Simulation summary

Crystal, Space group, System, experiment, Theory, Result
CaSbO3, No. 148, applied [11-20]–[0001] shear of +1.5%, -, DFT-HSE06, calculated minimum direct band gap 3.102 eV; median photon energy hν for optical transitions 7.975 eV; strain energy Es 0.581 meV atom⁻¹; tangential stress 0.898 GPa
magnesium metagermanate, No. 11, P = 3 GPa, "MgGeO3 (Pbca) at ambient pressure: optical gap = 5.68 eV (polycrystal, 295 K, diffuse reflectance)", HSE06+D3, calculated minimum direct band gap 5.357 eV
ordered Ge2ZnO2Br1.5Cl0.5, No. 1, P = 8 GPa, -, r2SCANh, calculated minimum direct band gap 3.026 eV
barium hexafluoronickelate(IV), No. 166, "(0001) in-plane biaxial strain of +4.5%, no out-of-plane cell relaxation", -, DD-r2SCANH, calculated minimum direct band gap 6.274 eV
C9H5N, No. 2, (001)-plane biaxial strain: -0.75%, -, HSE06+D3(BJ), calculated minimum direct band gap 3.929 eV
Ba3ZrTi2O9, Pmm2, at 6 GPa, -, DFT-HSE06, calculated minimum direct band gap 3.936 eV
Hf3PtS2Se6, No. 10, +0.5% [010] uniaxial strain, -, rev-vdW-DF2, calculated minimum direct band gap 0.216 eV
Cs2PbF2Cl4, I4/mmm, -, -, optB86b-vdW, calculated minimum direct band gap 1.990 eV
tungsten tetrabromide oxide, No. 79, (001)-plane biaxial strain: -0.75%, -, GLLB-SC, calculated minimum direct band gap 1.834 eV
SbGa3Se6, No. 11, -, -, GW (G₀W₀@HSE06), calculated minimum direct band gap 1.829 eV
GeI3, No. 148, -, -, DFT (LDA), calculated minimum direct band gap 1.932 eV
YTeCl, -, "two-dimensional (2D) nanosheet, in the unit cell of BiTeCl", -, DFT-HSE06, calculated minimum direct band gap 3.334 eV
CsRb2Ag3BiSb, No. 160, -, -, optB88-vdW, calculated minimum direct band gap 1.316 eV
corundum-type In2O3, R-3c, -, "In2O3 (cubic, Ia-3): band gap = 2.8 eV (direct)", GW (G₀W₀@PBEsol), calculated minimum direct band gap 2.390 eV
C6H4BrNO, No. 4, P = 3 GPa, -, DFT-r2SCAN, calculated minimum direct band gap 1.036 eV
C4H6S4, No. 14, -, -, PBEsol+D3(BJ), calculated minimum direct band gap 0.982 eV
KLi2AcBi2, No. 164, -, -, HSE12s, calculated minimum direct band gap 1.316 eV
Hg3MgS2Se2, Cmm2, -, -, B1WC, calculated minimum direct band gap 0.921 eV; median photon energy hν for optical transitions 4.647 eV
ordered Rb0.75K0.25Na0.5Li0.5Te, No. 42, -, -, DFT-HSE06, calculated minimum direct band gap 2.949 eV
Ge2SeTe, Cm, -, -, DFT (LDA), calculated minimum direct band gap 0.835 eV
hafnium(IV) chloride, No. 13, (001)-plane biaxial strain: +2%, -, HSE06@PBE, calculated minimum direct band gap 5.487 eV
carbon tet, No. 43, -, -, HSE06+D3, calculated minimum direct band gap 6.229 eV; orientationally averaged effective hole mass (harmonic average) 4.953 m₀
wurtzite-derived Zn2PN3, -, -2.4% [100] uniaxial strain, -, DFT-HSE06, calculated minimum direct band gap 4.956 eV; orientationally averaged effective hole mass (harmonic average) 0.819 m₀; strain energy Es 5.642 meV atom⁻¹; axial stress under uniaxial loading (tensile positive) -7.150 GPa
CsCl-type caesium bromide, No. 221, "(110) in-plane biaxial strain of -2.4%, no out-of-plane cell relaxation", unstrained CsBr (Pm-3m): band gap = 7.3 eV, evGW0@r2SCAN, calculated minimum direct band gap 7.420 eV
zirconium(IV) molybdate, No. 12, +0.8% [001] uniaxial strain, -, HSE06+D3(BJ), calculated minimum direct band gap 4.454 eV
HfZrPdS6, P1, +1% biaxial strain in the (010) plane, -, HSEsol, calculated minimum direct band gap 1.688 eV
ordered Mg0.5Hg0.25Zn0.25Se0.75S0.25, No. 8, P = 4.5 GPa, -, PBEsol+D3, calculated minimum direct band gap 1.353 eV
Rb2TeCl4I2, No. 87, -, -, DFT-PBEsol, calculated minimum direct band gap 2.219 eV
K2NiF4-type dicalcium germanate, No. 139, (100)-plane biaxial strain: +1.5%, -, DD-RSH-CAM, calculated minimum direct band gap 6.839 eV; median photon energy hν for optical transitions 12.72 eV
In4AlN5, Cm, "-1.5% biaxial strain in the (001) plane, other dimensions held", -, DFT-PBEsol, calculated minimum direct band gap 0.170 eV
C18H16Cl2N4O2Se2, No. 2, -, -, HSE06+D3, calculated minimum direct band gap 3.119 eV; orientationally averaged effective hole mass (harmonic average) 5.029 m₀
titanium orthosilicate, No. 216, -, -, GW (G₀W₀@HSE06), calculated minimum direct band gap 7.871 eV